Calculated properties

YAgBi2 (P4/nmm) / vdW-DF-cx / volume 25.4 Å³ per atom
Sr3Cu2Sc2O5S2 (I4/mmm) / DFT-r2SCAN / net moment 0.00 μB per atom
Ca2O8Ti3 (C2/m) / HSEsol / net moment 0.00 μB per atom
monoclinic FeAsO4 (P21/c) / r²SCAN+U / density 4.30 g/cm³ / energy above competing phases -30 meV/atom [experiment: density = 4.32 g/cm³ (monoclinic, single crystal, specific gravity)]
AgRb2Se4V (Fddd) / r²SCAN+rVV10 / density 4.45 g/cm³ / energy above competing phases -27 meV/atom / cohesive energy 3.58 eV/atom
rock-salt ZrN (Fm-3m), dilute Nb solute / DFT-r2SCAN / heat of solution of Nb -1.13 eV / heat of solution of Nb at saturation 0.38 eV / change of volume by one atom of Nb -2.7 Å³
SiTi2 (P63/mmc) / DFT-r2SCAN (remark: the magnetic order is undecided) / largest atomic moment 0.27 μB / magnetisation 0.00 T / size of the spin polarisation at Fermi level 0.00 % / lead of parallel spins over the best other order -2 meV per magnetic atom
chalcopyrite-type GeP2Zn / HSE06+D3 / volume 19.4 Å³ per atom [experiment: volume = 20.05 Å³/atom (diffraction)]
Sc3Ag4Al4 (Immm) / DFT (LDA) / net moment 0.00 μB per atom
Er2O7Sn2 pyrochlore / r²SCAN+rVV10 (remark: 4f moments left out) / net moment 0.00 μB per atom
monoclinic Ga2S3 (Cc) / DFT-r2SCAN / volume 22.0 Å³ per atom [experiment: volume = 21.34 Å³/atom (294 K, diffraction)]
CsSbF6 (R-3), (14-50) surface / DFT-r2SCAN / surface energy 0.12 J/m²
N2NaNb (R-3m) / r²SCANh / energy of formation -0.99 eV per atom
CuGe2Zr2 (C2/m), (112) face / DFT-r2SCAN / surface energy 1.64 J/m²
C4Ga4Sn (P63mc) / DFT-r2SCAN / density 6.26 g/cm³ / energy above competing phases 548 meV/atom / cohesive energy 4.46 eV/atom
Pd8Pu (I4/mmm), (211) face / DFT-r2SCAN / surface energy 1.61 J/m²
In5Pt3Y2 (Cmc21), (001) face / DFT-r2SCAN / surface energy 1.13 J/m²
CuPSeSn (R3m), (0001) face / RPBE (remark: relaxed again to a volume 8% larger than its try's) / adsorption energy of CO by RPBE -0.51 eV / adsorption energy of COOH by RPBE 0.42 eV / adsorption energy of CO less that of COOH by RPBE -0.93 eV
scheelite-type CaF4Zn / r²SCAN, with faces that a learned potential relaxed and DFT didn't / formation energy of a 5 nm particle, from slabs that a learned potential relaxed and DFT didn't -3.337 eV per atom
HfNi6Si4 (R-3m), (01-15) face / DFT-r2SCAN / surface energy 2.03 J/m²
Mn4Si2Tb (Cmmm) / DFT-r2SCAN / bulk modulus 97 GPa
CuHf2S4 (Fd-3m) / r²SCAN+rVV10 / shear modulus 37 GPa / Young's modulus 98 GPa
AcNiIn (C2/m) / DFT-r2SCAN / density 8.87 g/cm³ / energy above competing phases -28 meV/atom / cohesive energy 3.99 eV/atom / states at Fermi level 0.51 per eV per atom
Li5Mn9TiO20 (P-1) / r²SCAN+U / shear modulus 67 GPa / Young's modulus 171 GPa